Computed values

compound  symmetry  case  method  theoretical Eg (direct) [eV]  observed
Ga3Al2Sb5  -  (11-20) film, about 9 Å thick ({110} on the underlying cubic axes), with As for the outermost Sb  HSE06@PBE  1.238  -
monoclinic Bi3SbSeTe5  #8  (010)-oriented surface, 8.6 Å film  HSE06+D3(BJ)  1.587  -
orthorhombic W2MoSi6  #21  -  HSEsol  0.988  -
InGaSb2  -  (11-20) film, about 9 Å thick  DFT (LDA)  1.108  -
orthorhombic InBr  #63  -  DFT-PBEsol  0.943  smallest direct gap 2.33 eV (2 K, polarised reflection)
Na2CdSnTe4  I-42m  (100) surface, 12.3 Å film  HSE06@PBE  1.382  -
zinc-blende CdO  -  (110)-oriented surface, 5.5 Å film  r2SCAN+D4  1.067  CdO (Fm-3m): smallest direct gap 2.22 eV (polycrystal, optical, degenerate n-type, annealed at 800 C, Burstein shifted, photocurrent spectroscopy)
half-Heusler ScPdSb  -  (110)-oriented surface, 8.9 Å film  DFT-HSE06  0.450  -
monoclinic ordered W0.25Mo0.75O3  #8  freestanding sheet, 2 layers  HSE06@PBE  3.695  -
orthorhombic InI  #63  freestanding sheet, 3 layers  PBE0@PBE  2.605  -
trigonal ordered CdSe0.5Te0.5  #156  -  PBE0@PBE  1.544  -
wurtzite ZnO  #186  (10-10)-oriented surface, 14.2 Å film  HSE06@PBE  2.430  bulk ZnO (wurtzite, P63mc): band gap 3.4 eV (300 K)
monoclinic ordered ScSbSe0.5Te2.5  #8  (010)-oriented surface, 4.0 Å film  DFT-HSE06  1.605  -
Mg4Sb2O  I4/mmm  -  HSEsol  1.460  -
1T-SnSSe  -  -  DFT-HSE06  2.073  -
orthorhombic ordered In0.2Ga0.8P  #44  (100)-oriented surface, 4.0 Å film  HSE06@PBE  2.600  -